crystal, space group, case, measured, theory, remark, result
AlKSiO₄, "P31c, #159", "indium substituting for silicon (InSi), 1 in 6", -, GGA-PBEsol, -, energy of substitution 7.93 eV
BAs, -, "Ge substituting for As in a sheet, 1 in 16", -, GGA-PBE, -, E_vac − E_F 5.01 eV
PbSiO₄, "Pmn2₁, #31", "(100)-oriented surface, 6.0 Å film", -, DFT-LDA, -, IP 7.79 eV
Al₂AgCo, "P4/mmm, #123", -, -, GGA-PBEsol, -, a-axis lattice constant 2.854 Å; lattice constant c 6.687 Å; crystallographic density D_x 6.731 g/cc; mean nearest-neighbour distance 2.540 Å; smallest interatomic separation 2.450 Å
GaAlNP, P3m1, "neutral N interstitial, 36-atom cell, from the pure elements", -, GGA-PBE, doubtful: it includes the strain energy of another functional's geometry, E_form 0.95 eV
Zn₂SrSb₂, "P3̄m1, #164", "selenium substituting for antimony (SeSb), 1 in 12", -, PET-OMat-S (machine-learned potential), -, energy of substitution -0.83 eV
ordered AlP₀.₅As₀.₅, "Cm, #8", -, -, GGA-PBE, -, theoretical minimum direct energy gap 1.751 eV
ZrHfSiGe, "Pmn2₁, #31", -, -, PET-MAD-S 1.6 (machine-learned potential), -, shear modulus (VRH average) 75.81 GPa; Young's modulus (Voigt–Reuss–Hill average) 190.0 GPa
Ge4SnSiN8, I-4, -, -, GGA-PBE, -, electron effective mass m* 0.20 mₑ
Si₃GeSn₂, "Imm2, #44", "(010)-oriented surface, 8.3 Å film, hydrogen-capped", -, GGA-PBE, -, conduction band minimum below the vacuum level 3.72 eV
fluorite CaF₂, -, "selenium substituting for fluorine (SeF), 1 in 16", -, GGA-PBEsol, "doubtful: the cells may differ in a second way, such as a distortion that only some of them made, so their differences needn't come from the stated change", energy of substitution 8.38 eV
L12 FePd₃, -, "(111)-oriented surface, 6.6 Å film", -, GGA-PBE, -, net magnetization 1.05 μB per atom
Co2NiSi6, P-3m1, "(10-10) surface, 9.8 Å film", -, GGA-PBE, -, mean nearest-neighbour distance 2.298 Å; separation of the film's two opposite outermost atomic planes 8.682 Å; smallest interatomic separation 2.278 Å
Al₃Ta, -, "slab model of the (100) surface, about 8 Å thick", -, GGA-PBE, -, average DOS within approximately ±0.2 eV of the Fermi level 0.524 states/eV per atom
Ga2AlAsSb2, Imm2, "(100) surface, 8.6 Å film", -, revTPSS, -, IP 4.70 eV
Ga₃As₂Sb, "P3m1, #156", -, -, GGA-PBE, -, a-axis lattice constant 4.189 Å; lattice constant c 20.52 Å
SnCd2Se2Te, P3m1, "As substituting for Se (next to 3 Cd and 3 Sn), 1 in 8", -, GGA-PBE, -, average DOS within approximately ±0.4 eV of the Fermi level 0.192 states/eV per atom
monoclinic ZrO2, P21/c, -, "smallest direct gap = 5.3 eV (monoclinic, electron energy loss spectroscopy)", DFT-LDA, -, theoretical minimum direct energy gap 3.680 eV
PbAuNa, "Fmmm, #69", "(110)-oriented surface, 9.8 Å film", -, optB88-vdW, -, E_vac − E_F 3.47 eV
ordered Ga₁.₅Al₀.₅O₃, "R3, #146", "neutral oxygen vacancy (VO) (site 1 of 2), 40-atom cell", "Ga1.5Al0.5O3 (alloy, monoclinic beta, C2/m): band gap = 5.15 eV (film, XPS energy loss onset)", AM05, -, theoretical maximum bandgap in the neighbourhood of the Fermi energy 2.475 eV; theoretical E_LUMO − E_HOMO 2.475 eV
NiPdCo, "I4mm, #107", -, -, GGA-PBEsol, -, net magnetization 0.92 μB per atom
GaSb, -, "(110)-oriented surface, 13.0 Å film", -, PBEsol+D3(BJ), doubtful: it includes the strain energy of another functional's geometry, E_surf 0.83 J m-2
alpha′-Ag3In, Pm-3m, -, -, vdW-DF-C09, -, average DOS within approximately ±0.4 eV of the Fermi level 0.307 states/eV per atom
MgO, -, "(110)-oriented surface, 6.0 Å film", -, GGA-PBEsol, -, mean nearest-neighbour distance 2.000 Å; separation of the film's two opposite outermost atomic planes 4.383 Å; smallest interatomic separation 1.993 Å